DFT results

BiFeInTe4 [Pc] by r²SCAN+rVV10 → density 6.29 g/cc, energy above the lowest-energy combination of other phases 43 meV per atom, cohesive energy 3.11 eV atom⁻¹
NaScTe2 [P6_3/mmc] by r²SCAN+rVV10 → density 4.64 g/cc, cohesive energy 3.97 eV atom⁻¹
CuPdO2 [Pmmm] by r²SCAN+U → maximum on-site magnetic moment 0.57 μB, magnetization 0.00 T, magnitude of the spin polarization at the Fermi level 0.00 %, min(E_non-FM) − EFM -23 meV per magnetic atom
BaC2O4·H2O [C2/m] by hybrid DFT (HSE06) → calculated E_gap 4.8 eV
Li2HfTeO6 [R3] by hybrid DFT (HSE06) → calculated Eg^dir 5.23 eV, calculated band-gap energy (incl. SOC) 5.06 eV [measured: band gap = 3.98 eV (powder)]
Cr2O3 [R32] by r²SCAN+U → density 5.20 g/cc, energy above the lowest-energy combination of other phases 35 meV per atom [measured: Cr2O3 (eskolaite, R-3c): density = 5.21 g/cm³ (298 K)]
LiMgCr6GaC3 [P2/m] by DFT (r2SCAN) → magnetic moment per atom 0.0 μ_B/atom
ScSbS3 [Pnma] by HSE06+D3 → mean atomic volume 20 Å³/atom